Calculated properties

AcPaO<sub>4</sub> (C2/c); r²SCAN; formation enthalpy: -3.91 eV/atom
NiPtAl (P-3m1); GGA-PBE; volumetric mass density: 11.52 g/cm3; signed distance to the hull of all other phases (positive above): 47 meV per atom; cohesive energy (E<sub>coh</sub>): 5.25 eV/atom; total density of states (TDOS) at E<sub>F</sub>: 0.47 per eV per atom
CsMg<sub>4</sub>Sn<sub>2</sub> (R-3m); r²SCAN; magnetic moment: 0.00 Bohr magnetons per atom
CsCl-type LaTe; GGA-PBE; volumetric mass density: 7.22 g/cm3; signed distance to the hull of all other phases (positive above): 126 meV per atom; cohesive energy (E<sub>coh</sub>): 4.79 eV/atom; total density of states (TDOS) at E<sub>F</sub>: 0.72 per eV per atom; vs measured: LaTe (cubic, Fm-3m): density = 6.68 g/cm³ (theoretical density)
RbVF<sub>3</sub> (P6<sub>3</sub>/mmc); r²SCAN+rVV10; calculated band-gap energy: 2.56 eV
VBr<sub>4</sub> (Cmc2<sub>1</sub>); r²SCAN+U+rVV10 (remark: the magnetic order is undecided); magnetic moment: 0.20 Bohr magnetons per atom
BaCuSi<sub>2</sub>O<sub>6</sub> (P4/mmm); r²SCAN+rVV10; calculated band-gap energy: 1.95 eV
LuBi<sub>2</sub>Se<sub>4</sub>Cl (C2/m); r²SCAN+D3; formation enthalpy: -1.08 eV/atom
BaCd<sub>2</sub>P<sub>2</sub> (I4<sub>1</sub>/amd); GGA-PBE; calculated band-gap energy: 0.70 eV; vs measured: BaCd2P2 (P-3m1): band gap = 1.46 eV (powder, photoluminescence)
TlInS<sub>2</sub>-II (R-3m); r²SCAN+rVV10; volumetric mass density: 6.68 g/cm3; signed distance to the hull of all other phases (positive above): -29 meV per atom; cohesive energy (E<sub>coh</sub>): 3.48 eV/atom
Tl<sub>3</sub>TaS<sub>4</sub> (P6<sub>3</sub>); r²SCAN; volumetric mass density: 5.55 g/cm3; signed distance to the hull of all other phases (positive above): 13 meV per atom; cohesive energy (E<sub>coh</sub>): 4.06 eV/atom
irarsite (IrAsS) (P2<sub>1</sub>3); GGA-PBE; calculated band-gap energy: 1.59 eV